DFT results

crystal, space group, system, method, remark, result, lab value
rhenium chloride ReCl3, R-3m, on the r2SCAN+rVV10 structure, RPA, -, formation enthalpy -0.73 eV per atom, formation enthalpy -264 kJ/mol (298 K)
Li3NiCoMnO6, C2, -, PBEsol, -, formation enthalpy -1.63 eV per atom, -
zircon-type NdVO4, -, on the r2SCAN structure, PBEsol-1/2, 4f levels left out, calculated Eg 4.29 eV, "optical gap 3.72 eV (at room temperature, by reflectance and optical absorption, on a single crystal)"
Fe2CoGa intermetallic, F-43m, -, r2SCAN, -, E_coh 4.34 eV per atom, -